First-principles data

GGA-PBE gives InGaAl2S6 (space group R3) a CBM effective mass of 0.16 m_e.
PET-OMAD-S (machine-learned potential) gives BaSrHf2O6 (space group P4/mmm) (+2.4% uniaxial strain along [001]) a V/N of 14 Å3/atom.
RPBE gives LiTi3S6 (space group P-3m1, trigonal) a density of states N(E) averaged over approximately EF ± 0.2 eV of 0.355 states/eV per atom.
PET-MAD-S 1.6 (machine-learned potential) gives Ag2TaNbO6 (space group R3, rhombohedral) ((0001) biaxial strain, ε = +2.4%) a V/N of 12 Å3/atom.
GGA-PBE gives a 2D form of WSeTe (+3% uniaxial strain along the shortest lattice vector) an in-plane transverse strain of -0.889 %.
GGA-PBEsol predicts that Sr5Bi3 (space group P63/mcm) has a V/N of 37 Å3/atom.
DFT-LDA gives TaSiC2 (space group P3m1, trigonal) (remark: doubtful: it includes the strain energy of another functional's geometry) a formation enthalpy of 0.0 eV per atom.
GGA-PBEsol gives Pb (space group Im-3m) a V/N of 30 Å3/atom. In the lab, Pb (Fm-3m) shows a volume of 30.33 Å³/atom (diffraction).
GGA-PBEsol gives MgHgS2 (space group P4/mmm) a crystallographic density Dx of 6.246 g/cm^3, a mean nearest-neighbor separation of 2.678 Å, a lattice constant a of 3.787 Å, a c lattice constant of 5.359 Å and a mean Hg-site bond distance (CN = 6) of 2.678 Å.
DFT-LDA predicts that WMoS2Te2 (space group P-6m2, hexagonal) has a V/N of 20 Å3/atom.
SevenNet-l3i5 (machine-learned potential) gives V2ZnAl (space group P4/mmm) a lowest zone-center optical phonon frequency (negative if imaginary) of 144.2 cm-1.
PBE0@PBE predicts that a 2D form of Ge2CO2 (under an in-plane biaxial strain of -3%) has a calculated energy band gap of 3.9 eV.
PBE+D3 predicts that elpasolite K2NaAlF6 ((111) biaxial strain, ε = -0.75%) has a CBM effective mass of 0.54 m_e.
r²SCAN gives rhombohedral Al4C3 ((0001) biaxial strain, ε∥ = +3%, ε⊥ = 0) a calculated Eg^dir of 2.313 eV.
GGA-PBE gives Hf3CN2 (space group P-3m1, trigonal) ((0001) biaxial strain, ε∥ = +1.6%, ε⊥ = 0) a density of states N(E) averaged over approximately EF ± 0.2 eV of 0.280 states/eV per atom, a strain energy of 11.12 meV/atom and a mean biaxial stress (tension positive) of 9.283 GPa.
DFT-LDA predicts that LaNdH6 (space group R-3m, rhombohedral) ((0001) biaxial strain, ε = +0.75%) has a density of states N(E) averaged over approximately EF ± 0.2 eV of 0.778 states/eV per atom, a spin polarization around the Fermi energy of 96.99 %, a max. atomic spin moment ms of 2.948 μB, a strain energy of 0.635 meV/atom and a mean biaxial stress (tension positive) of 1.682 GPa.
PBE+D3 predicts that Al2SeS (space group P-6m2, hexagonal) has a calculated energy band gap of 1.3 eV.
DFT-LDA predicts that PtSSe (space group C2/m, monoclinic) ((010) biaxial strain, ε = +3%) (remark: doubtful: the result may owe much to the strain of another method's geometry) has a density of states N(E) averaged over approximately EF ± 0.2 eV of 0.159 states/eV per atom.
PET-OMat-S+D3(BJ) (machine-learned potential) gives GeSi3O8 (space group C2, monoclinic) a V/N of 14 Å3/atom.
r²SCAN predicts that Hf3Ni2Si3 (space group Cmcm, orthorhombic) ((010) biaxial strain, ε∥ = +1.6%, ε⊥ = 0) has a mean nearest-neighbor separation of 2.468 Å, a shortest Ni nearest-neighbour distance of 2.284 Å and a maximum distance from Ni to its first-shell neighbors of 2.409 Å.
SevenNet-0 (machine-learned potential) predicts that ScGaN2 (space group P-4m2) has a formation enthalpy of -1.0 eV per atom.
GGA-PBEsol gives SrSc2NbO6 (space group R32, rhombohedral) a density of states N(E) averaged over approximately EF ± 0.2 eV of 0.471 states/eV per atom.
r²SCAN predicts that Hf3N2O3 (space group Cmcm, orthorhombic) (uniaxial [001] strain of +2.25%, laterally clamped) has a CBM effective mass of 0.93 m_e.
EAM (force field) predicts that Ti4AgCu3 (space group Amm2, orthorhombic) (remark: doubtful: it relaxed to a cell whose proportions differ from the given one's by over 8%) has a lowest zone-center optical phonon frequency (negative if imaginary) of 73.69 cm-1.
PET-OMat-S (machine-learned potential) gives Ni6GaAl (space group P4/mmm) (at 4.5 GPa) a V/N of 11 Å3/atom.
GGA-PBE gives MnFePtPd (space group Pmmm, orthorhombic) (at the lattice parameters of MnFePtNi) a mean nearest-neighbor separation of 2.629 Å and a mean Pd-site bond distance (CN = 12) of 2.647 Å.
rSCAN predicts that a sheet of W3Se5S (+0.5% biaxial strain in its plane) (remark: doubtful) has an ionisation energy of 5.3 eV.
PET-OMat-S (machine-learned potential) predicts that RuCoPdSi6 (space group Imm2, orthorhombic) (remark: without LO-TO splitting) has a maximum zone-center phonon frequency (no LO-TO splitting) of 419 cm-1.
GGA-PBEsol gives NdFeNi4 (space group P-6m2, hexagonal) (at 12 GPa) a volume change of -6.872 %.
GGA-PBEsol predicts that BaCl2 (space group Pnma, orthorhombic) (remark: without LO-TO splitting) has a maximum zone-center phonon frequency (no LO-TO splitting) of 205 cm-1.
GGA-PBE predicts that GaBP2 (space group I2_12_12_1, orthorhombic) has a formation enthalpy of -0.3 eV per atom.
PBE+SOC gives Ir2Pd (space group I4/mmm) (+1.6% biaxial strain in the (001) plane) a density of states N(E) averaged over approximately EF ± 0.2 eV of 1.213 states/eV per atom and an average electron speed at the Fermi level of 3.858 10⁵ m/s.